[GGA-PBEsol] Gd2BiO2 (space group I4/mmm), -0.5% uniaxial strain along [001] (remark: without LO-TO splitting): top zone-centre optical mode = 505 cm^-1
[HSE] GeCu2O4 (space group C2/c), +1.2% uniaxial strain along [100]: computed Eg (direct) = 3.767 eV, maximum atom-resolved spin moment = 0.764 μ_B, strain energy Es = 1.308 meV/atom, uniaxial stress σ (positive in tension) = 3.236 GPa; vs measured: GeCu2O4 (I41/amd): ordered moment = 0.89 μB (for Cu, roughly, at 2 K, by neutron diffraction, on a powder)
[HSE] AgCNS (space group Cm): ρ = 2.914 g/cc, nearest-neighbor distance averaged over all atoms = 1.550 Å, mean nearest-neighbour distance of Ag = 2.226 Å; vs measured: AgCNS (C2/c): density = 4 g/cm³
[GGA-PBEsol] skutterudite iridium triantimonide, -2.4% biaxial strain in the (111) plane: atomic volume = 24.2 Å³ per atom; vs measured: unstrained IrSb3 (Im-3): volume = 24.76 Å³/atom (diffraction)
[GGA-PBEsol] LaSF (space group P4/nmm) (remark: without LO-TO splitting): top zone-centre optical mode = 335 cm^-1
[r²SCAN] HfO2 (hafnium(IV) oxide) (space group Pmn21): a-axis lattice constant = 3.423 Å, lattice constant b = 5.161 Å, c lattice constant = 3.785 Å, ρ = 10.45 g/cc, nearest-neighbor distance averaged over all atoms = 2.073 Å, minimum distance from O to its nearest neighbors = 2.065 Å; vs measured: HfO2 (phase not stated): density = 10.108 g/cm³ (X-ray diffraction)
[DFT-LDA] Y2O2Te (yttrium oxytelluride) (space group I4/mmm), +1.6% uniaxial strain along [100]: atomic volume = 18.3 Å³ per atom
[GGA-PBEsol] AgHfNbO5 (space group C2/c) (remark: doubtful): harmonic average of the effective mass of holes over crystal directions = 4.095 mₑ
[PET-OMat-S (machine-learned potential)] PdIrGeSi (space group P4mm): formation energy = -0.28 eV per atom
[OFR2] PdInSb (space group P3m1): atomic volume = 21.9 Å³ per atom
[HSE] HfSeH2 (space group R3m) (remark: doubtful): harmonic average of the effective mass of holes over crystal directions = 0.640 mₑ
[GFN1-xTB (tight binding)] Cu7Ge (space group Fm-3m): atomic volume = 14.3 Å³ per atom
[GGA-PBEsol] C15 TaCr2: atomic volume = 13.4 Å³ per atom; vs measured: TaCr2 (P63/mmc): volume = 14.11 Å³/atom (diffraction)
[HSE] Ra2Ba3SrSe6 (space group Cm): atomic volume = 36.6 Å³ per atom
[HSE] LaGa3Al2 (space group P-3m1): mean density of states in a window of roughly ±0.2 eV centred on EF = 0.256 states/eV per atom
[AM05] KScZr2O6 (space group Imm2): harmonic average of the effective mass of holes over crystal directions = 1.231 mₑ
[r²SCAN+rVV10] GeSeTe (space group P21/m): highest Gamma-point phonon wavenumber of the calculated cell = 229.8 cm^-1
[GGA-PBEsol] ordered In0.75Al0.25N (space group P-43m), +2% biaxial strain in the (001) plane, other dimensions held: computed Eg (direct) = 0.316 eV
[PET-OMAD-S (machine-learned potential)] Sr2Ca2Cd2P2BiSb (space group Cm): atomic volume = 27.7 Å³ per atom
[HSE] CaLa2CSn (space group P4/mmm): computed E_gap = 0.00 eV
[HSE] InAl5As3Sb3 (space group P3m1), -1% biaxial strain in the (11-20) plane (remark: without LO-TO splitting): top zone-centre optical mode = 382 cm^-1
[AM05] ZnO (zinc monoxide) (space group R3m), +4.5% uniaxial strain along [0001], other dimensions held: computed Eg (direct) = 0.633 eV; vs measured: unstrained ZnO (P63mc): band gap = 3.37 eV (powder, 10 K, photoluminescence)
[GGA-PBEsol] Li2Mg2TlGaO6 (space group C2): computed E_gap = 1.69 eV
[GGA-PBEsol] Sc3RuRh2Ga3 (space group P-62m): atomic volume = 16.1 Å³ per atom
[GGA-PBEsol] TiAgAl2 (space group P-6m2): Debye temperature ΘD from the average sound velocity = 453.2 K
[ωB97X] AgBC4N4 (silver tetracyanoborate) (space group P-43m): atomic volume = 19.5 Å³ per atom
[HSE06+BSE] BaMgAg2V2O8 (space group P-3): binding energy of the first direct exciton = 1.228 eV, spectral position of the lowest-energy bright exciton = 3.316 eV, 589 nm refractive index with excitonic contributions included = 2.144
[mBEEF] TiTa2Sb (space group Ama2) (remark: doubtful: it includes the strain energy of another functional's geometry): formation energy = -0.25 eV per atom
[HSEsol] Li2AgAs (space group P63/mmc): computed E_gap = 0.00 eV
[optB88-vdW] Heusler ZrPd2In: mean density of states in a window of roughly ±0.2 eV centred on EF = 0.700 states/eV per atom, Fermi-surface average of vF = 4.078 10⁵ m/s
[r²SCAN] ZrVAs (space group Fmmm): mean density of states in a window of roughly ±0.4 eV centred on EF = 0.548 states/eV per atom, highest Gamma-point phonon wavenumber of the calculated cell = 307.9 cm^-1
[BEEF-vdW] B6AlP5As2 (space group R3m): mean density of states in a window of roughly ±0.4 eV centred on EF = 0.127 states/eV per atom